Measurements on Sr2Mn2O5 (Pbam) find a Néel temperature of 375 K (by neutron diffraction, on a powder). With r2SCAN+U fit to orders, Monte Carlo, we obtain for Sr2Mn2O5 (space group Pbam) a Néel temperature TN from a fit to the energies of magnetic orderings of 336 K.